First-principles data

* rock-salt CaS (space group Fm-3m), at 1 GPa: LDA mean atomic volume 21.3 A^3/atom; vs expt.: CaS (Fm-3m) at ambient pressure: volume = 23.03 Å³/atom (diffraction)
* Zr-Ag compound Zr₂Ag (space group I4/mmm), -0.75% (001) biaxial strain: PBEsol mean atomic volume 20.5 A^3/atom; vs expt.: unstrained Zr2Ag (I4/mmm): volume = 21.08 Å³/atom (diffraction)
* ZnSiN₂ (zinc silicon nitride) (space group R3m), +4.5% (11-20) biaxial strain: PBE mean atomic volume 11.6 A^3/atom
* hexagonal diamond silicon (space group P6₃/mmc): GFN1-xTB (tight binding) mean atomic volume 22.0 A^3/atom; vs expt.: Si (Fd-3m): volume = 20.02 Å³/atom (diffraction)
* In₂AlNAs₂ (space group I-4m2): PBE mean atomic volume 22.4 A^3/atom
* Ru-Ti compound Ru₂Ti₃ (space group I4/mmm): PBEsol mean atomic volume 14.5 A^3/atom
* Ca-Cd compound CaCd (space group R-3m): LDA mean atomic volume 25.3 A^3/atom
* InP (indium phosphide), -3% uniaxial strain parallel to [001]: PBE mean atomic volume 26.2 A^3/atom; vs expt.: unstrained InP (F-43m): volume = 25.41 Å³/atom (diffraction)
* AlBAs₂ (space group R3m), at p = 5 GPa: PBEsol mean atomic volume 17.3 A^3/atom
* K₃OI (space group Pm-3m): MACE-MPA-0 (machine-learned potential) mean atomic volume 31.9 A^3/atom; vs expt.: volume = 29.49 Å³/atom (diffraction)
* Ca₃NSb (space group Pm-3m), -1.6% uniaxial strain parallel to [001]: RPBE mean atomic volume 23.6 A^3/atom; vs expt.: unstrained Ca3NSb (Pm-3m): volume = 22.87 Å³/atom (diffraction)
* Ti₂CSn MAX phase (space group P6₃/mmc): LDA mean atomic volume 14.1 A^3/atom
* Ca-Pd compound CaPd₅ (space group P6/mmm): LDA mean atomic volume 16.9 A^3/atom; vs expt.: volume = 16.15 Å³/atom (diffraction)
* Mg₃As₂ (magnesium arsenide) (space group C2/m): PET-OMAD-S (machine-learned potential) mean atomic volume 21.0 A^3/atom; vs expt.: Mg3As2 (Pn-3m): volume = 22.70 Å³/atom (diffraction)
* Nb-Au compound Nb₇Au (space group Im-3m): LDA mean atomic volume 16.9 A^3/atom
* face-centered tetragonal indium, at p = 1.5 GPa: PBEsol mean atomic volume 24.8 A^3/atom; vs expt.: In (I4/mmm) at ambient pressure: volume = 26.02 Å³/atom (diffraction)
* RhAgCu2 (space group P4/mmm): r2SCAN mean atomic volume 13.4 A^3/atom
* LaScO₃ (lanthanum scandate) (space group P-6m2), at p = 3 GPa: PET-OMAD-S (machine-learned potential) mean atomic volume 18.2 A^3/atom; vs expt.: LaScO3 (Pnma) at ambient pressure: volume = 13.31 Å³/atom (diffraction)
* ordered Sc₀.₅Al₀.₅N (space group R3m): PBEsol mean atomic volume 12.3 A^3/atom
* InGa₂P₃ (indium gallium phosphide) (space group I-4m2): LDA mean atomic volume 21.2 A^3/atom
* Ta-Rh-W compound TaRhW₂ (space group P4/mmm): RPBE mean atomic volume 16.5 A^3/atom
* AlN (aluminum nitride), +2% (0001) biaxial strain: MEAM (force field) mean atomic volume 10.6 A^3/atom; vs expt.: unstrained AlN (P63mc): volume = 10.43 Å³/atom (diffraction)
* KO₃Br (space group R3m), +2.4% (0001) biaxial strain: PBEsol mean atomic volume 17.0 A^3/atom; vs expt.: unstrained KO3Br (R3m): volume = 16.95 Å³/atom (diffraction)
* CdCN₂ (cadmium cyanamide) (space group R-3m), at p = 10 GPa: PBEsol mean atomic volume 12.0 A^3/atom; vs expt.: CdCN2 (R-3m) at ambient pressure: volume = 13.10 Å³/atom (diffraction)
* ordered CuI₀.₇₅Br₀.₂₅ (space group P-43m): GFN1-xTB (tight binding) mean atomic volume 28.5 A^3/atom
* GaB₃P₄ (space group P-43m): PBE mean atomic volume 14.0 A^3/atom
* BP (boron phosphide) (space group Fm-3m): GFN1-xTB (tight binding) mean atomic volume 10.6 A^3/atom; vs expt.: BP (F-43m): volume = 11.77 Å³/atom (diffraction)
* SrGaGeH (space group P3m1): PBEsol mean atomic volume 18.6 A^3/atom
* beta′-MgAg: r2SCAN mean atomic volume 17.9 A^3/atom; vs expt.: volume = 18.00 Å³/atom (diffraction)
* cubic zinc sulfide, -3% (001) biaxial strain: PET-OMat-S (machine-learned potential) mean atomic volume 19.6 A^3/atom; vs expt.: unstrained ZnS (F-43m): volume = 19.09 Å³/atom (diffraction)
* Ga₂Se₃ (gallium(III) selenide) (space group C2/m): PBEsol mean atomic volume 22.5 A^3/atom; vs expt.: Ga2Se3 (Cc): volume = 24.56 Å³/atom (diffraction)
* antifluorite Na2Se (space group Fm-3m): PBEsol mean atomic volume 26.0 A^3/atom; vs expt.: volume = 26.31 Å³/atom (diffraction)